LiNbO₃ (R3), ordering with R3 symmetry, 71% of pairs unlike; SevenNet-0 (machine-learned potential); volume 13 Å³ per atom [experimental value: LiNbO3 (R3c): volume = 10.55 Å³/atom (diffraction)]
NiCo₂Te₄ (Fd3̄m); PET-OMat-S (machine-learned potential); formation energy -0.2 eV per atom
K₂WCl₆ (Fm3̄m); PBEsol; volume 25 Å³ per atom
Ga2PAs (Ima2); GFN1-xTB (tight binding); volume 23 Å³ per atom
ordered Sn₀.₅Si₀.₅O₂ (C2); r2SCAN (remark: doubtful); hole mass (harmonic mean over directions) 8.001 m_e
Pd2GeSi (P4mm), +2.25% shear strain between [110] and [001]; PBEsol; density of states within about 0.2 eV of the Fermi level 0.246 states/eV per atom; mean Fermi velocity 7.320 10⁵ m/s; energy relative to the unstrained cell 1.766 meV/atom; shear stress 1.678 GPa
wurtzite MgTe (P63mc), -1.2% biaxial strain in the (0001) plane; PBEsol; static dielectric constant 8 [experimental value: unstrained MgTe (β, wurtzite, P63mc): static permittivity = 6.1]
ordered Sc₀.₈Al₀.₂N (C2/m); PET-OMat-S (machine-learned potential); volume 11 Å³ per atom
Y₂GaAlO₆ (R3); PBEsol; mean electron effective mass 0.58 electron masses
AgIn (P6̄m2), under biaxial strain of +2% in the (112̄0) plane; LDA; theoretical band gap 0.0 eV
LT-TiPtGe, (001) biaxial strain, ε∥ = +1.6%, ε⊥ = 0; WC; hole mass (harmonic mean over directions) 0.634 m_e
TlNiSb₂ (P4̄m2); revPBE; volume 31 Å³ per atom
ordered Sn₀.₂₅Ge₀.₆₂₅Si₀.₁₂₅ (P3m1), +1.2% shear, axes [0001] and [112̄0]; GFN1-xTB (tight binding); energy relative to the unstrained cell 0.247 meV/atom; shear stress 0.255 GPa
NaInF₄ (R3̄m); B3LYP; theoretical band gap 6.6 eV
CuInSSe (Pmm2), -1.5% [100] uniaxial strain; MACE-MPA-0 (machine-learned potential); volume 23 Å³ per atom
TiVO₄ (Pc); LDA; net magnetic moment 0.2 μB per atom
CuAlO2 (I-42d); rSCAN (remark: doubtful); density of states within about 0.2 eV of the Fermi level 0.063 states/eV per atom
HgMnSTe (P4/mmm), at 1.5 GPa; PET-OMat-S (machine-learned potential); volume 23 Å³ per atom
Ba2SrTi3O9 (Pmm2), -3.6% uniaxial strain along [001]; rigid-ion Morse (force field) (remark: doubtful); volume 12 Å³ per atom
TiVRe (Imma); PBEsol; volume 15 Å³ per atom
LiBiPCl (Pmn21); PBEsol; mean electron effective mass 0.14 electron masses
GdScO₃ (P3m1); HSE06; net magnetic moment 1.4 μB per atom
SnSi₂O₆ (C2), under biaxial strain of -1.5% in the (001) plane; WC; theoretical band gap 3.4 eV
InGa3N3As (P3m1); PBE+D3(BJ) (remark: doubtful: it includes the strain energy of another functional's geometry); formation energy -0.1 eV per atom